{"compound": "In₃Y₂LaTe₆", "space_group": "C2/m, monoclinic", "method": "r²SCAN+rVV10", "computed band gap [eV]": 0.18}
{"compound": "Ru₃LaSi₇", "space_group": "R3̄c, rhombohedral", "method": "r²SCAN", "computed band gap [eV]": 0.00}
{"compound": "RuAsTe", "space_group": "P2₁, monoclinic", "method": "HSE", "computed band gap [eV]": 1.50}
{"compound": "Sc₆SbAs₃S₂", "space_group": "C2/m, monoclinic", "method": "r²SCAN", "computed band gap [eV]": 0.00}
{"compound": "DyBa₂SbO₆", "space_group": "Fm3̄m, cubic", "method": "HSE", "remark": "4f levels left out", "computed band gap [eV]": 5.64, "observed": "band gap = 4.52 eV (UV-Vis reflectance)"}
{"compound": "NiLi₂Br₄", "space_group": "Cmmm, orthorhombic", "method": "HSE", "computed band gap [eV]": 3.60}
{"compound": "Ba2Pd3PtSb4", "space_group": "P-4m2", "method": "HSE", "computed band gap [eV]": 0.00}
{"compound": "Al₃Rh₂NiZr₂Hf", "space_group": "Amm2, orthorhombic", "method": "r²SCAN", "computed band gap [eV]": 0.00}
{"compound": "Ir₂Ag₂O₇", "space_group": "Fd3̄m, cubic", "method": "HSE", "computed band gap [eV]": 0.00}
{"compound": "Ni(CH₃O₂N₂)₂·2H₂O", "space_group": "C2/c, monoclinic", "method": "HSE", "computed band gap [eV]": 5.85}
{"compound": "TlMnSn2Cl8", "space_group": "P-1", "method": "r²SCAN+U+rVV10", "computed band gap [eV]": 0.67}
{"compound": "VSe₂", "space_group": "Fmm2, orthorhombic", "method": "r²SCAN+rVV10", "computed band gap [eV]": 0.37}
{"compound": "Nb₃O₇F", "space_group": "Cmmm, orthorhombic", "method": "HSE", "computed band gap [eV]": 2.97, "observed": "band gap = 3.39 eV (powder, UV-Vis diffuse reflectance)"}
{"compound": "K2NaAlP2", "space_group": "Ibam", "method": "HSE", "computed band gap [eV]": 2.45}
{"compound": "SrPO₃F", "space_group": "P2₁/c, monoclinic", "method": "GW (G₀W₀@r²SCAN)", "computed band gap [eV]": 9.15}
{"compound": "ZrBiO₄", "space_group": "P1̄, triclinic", "method": "HSE", "computed band gap [eV]": 2.26}